ordered AlAs0.5Sb0.5 [R3m], -1% biaxial strain parallel to (11-20) by GGA-PBE -> minimum optical phonon frequency ω_min at the Γ point (imaginary modes negative) 57.66 cm-1
tetragonal perovskite KNbO3 by r2SCAN+D3(BJ)-ATM -> minimum optical phonon frequency ω_min at the Γ point (imaginary modes negative) -121.1 cm-1, orientationally averaged electronic relative permittivity εr,∞ 5.127, directionally averaged long-wavelength refractive index 2.264, birefringence (ne − no) -0.203; vs lab value: KNbO3 (Amm2): electronic permittivity = 4.5 (single crystal, at 1060 nm, square of refractive index at 1.06 um), refractive index = 2.3; KNbO3 (orthorhombic, Amm2): size of the birefringence = 0.1323 (single crystal, at 1064 nm)
Zn2ScAl3O8 [Cm] by MACE-MPA-0+D3(BJ) (machine-learned potential) -> minimum optical phonon frequency ω_min at the Γ point (imaginary modes negative) 107.9 cm-1
SnGeTe2 [R-3m], +3.6% biaxial strain in the (0001) plane by GGA-PBEsol -> minimum optical phonon frequency ω_min at the Γ point (imaginary modes negative) -72.41 cm-1
AuNiSn2 [P3m1] by PET-OMat-S (machine-learned potential) -> minimum optical phonon frequency ω_min at the Γ point (imaginary modes negative) 38.39 cm-1
TiMo3N4 [P-6m2] by PET-MAD-S 1.6 (machine-learned potential) -> minimum optical phonon frequency ω_min at the Γ point (imaginary modes negative) 113.8 cm-1
TiIrNi2Si4 [Pm] by SevenNet-l3i5 (machine-learned potential) -> minimum optical phonon frequency ω_min at the Γ point (imaginary modes negative) 96.05 cm-1
Ga3As2Bi [I-4m2] by PET-OMAD-S+D3(BJ) (machine-learned potential) -> minimum optical phonon frequency ω_min at the Γ point (imaginary modes negative) 42.04 cm-1
LiInSe2 [P-4m2] by r2SCAN meta-GGA -> minimum optical phonon frequency ω_min at the Γ point (imaginary modes negative) 62.46 cm-1
Sr3LaSi8 [R32] by GGA-PBEsol -> minimum optical phonon frequency ω_min at the Γ point (imaginary modes negative) 48.43 cm-1
BaSr2Zr3O9 [P-3m1] by SevenNet-0 (machine-learned potential) -> minimum optical phonon frequency ω_min at the Γ point (imaginary modes negative) -126.5 cm-1
CoNi2Pd [I-4m2] by PET-OMat-S (machine-learned potential) -> minimum optical phonon frequency ω_min at the Γ point (imaginary modes negative) 156.0 cm-1
layered LiCoO2 [R-3m] by GGA-PBE -> minimum optical phonon frequency ω_min at the Γ point (imaginary modes negative) 223.6 cm-1
CdSn2O5 [Cmcm] by MACE-MPA-0 (machine-learned potential) -> minimum optical phonon frequency ω_min at the Γ point (imaginary modes negative) 55.89 cm-1
wurtzite ZnS, -1.5% biaxial strain parallel to (0001) by GGA-PBE -> minimum optical phonon frequency ω_min at the Γ point (imaginary modes negative) 69.84 cm-1, orientationally averaged electronic relative permittivity εr,∞ 5.850; vs lab value: unstrained ZnS (phase not stated): electronic permittivity = 5.13
ordered Mg0.5Zn0.5Cl2 [P2/m] by SevenNet-0+D3(BJ) (machine-learned potential) -> minimum optical phonon frequency ω_min at the Γ point (imaginary modes negative) 87.81 cm-1
cristobalite-type BPO4 [I-4], -1% strain applied along the [110] axis by r2SCAN meta-GGA -> minimum optical phonon frequency ω_min at the Γ point (imaginary modes negative) 239.9 cm-1, orientationally averaged electronic relative permittivity εr,∞ 2.539, directionally averaged long-wavelength refractive index 1.593; vs lab value: unstrained BPO4 (high-cristobalite type, I-4): refractive index = 1.597 (at 589 nm, mean index); unstrained BPO4 (tetragonal I-4): electronic permittivity = 2.7 (single crystal, in the basal plane, 300 K, FTIR reflectivity)
InGaAlP3 [P3m1] by GFN1-xTB (tight binding) -> minimum optical phonon frequency ω_min at the Γ point (imaginary modes negative) 50.26 cm-1
Ti2GeO6 [C222], -1.2% uniaxial strain along [100] by GGA-PBEsol -> minimum optical phonon frequency ω_min at the Γ point (imaginary modes negative) -38.91 cm-1, orientationally averaged electronic relative permittivity εr,∞ 3.235, directionally averaged long-wavelength refractive index 1.798
As2S3, sheet, +2% uniaxial strain in its plane, at right angles to a shortest lattice vector by PET-MAD-S 1.6 (machine-learned potential) (remark: doubtful: it relaxed to a cell whose proportions differ from the given one's by over 8%) -> minimum optical phonon frequency ω_min at the Γ point (imaginary modes negative) 35.36 cm-1
SrB6 [Pm-3m], -1.6% strain applied along the [110] axis by GGA-PBEsol -> minimum optical phonon frequency ω_min at the Γ point (imaginary modes negative) 151.9 cm-1
Cs2Mg2SbBi [P4mm] by GGA-PBE -> minimum optical phonon frequency ω_min at the Γ point (imaginary modes negative) 47.29 cm-1
TaMnGa2 [Cmmm] by PET-OMat-S (machine-learned potential) -> minimum optical phonon frequency ω_min at the Γ point (imaginary modes negative) 81.36 cm-1
CuPt-ordered GaP0.5As0.5 by GGA-PBE -> minimum optical phonon frequency ω_min at the Γ point (imaginary modes negative) 69.06 cm-1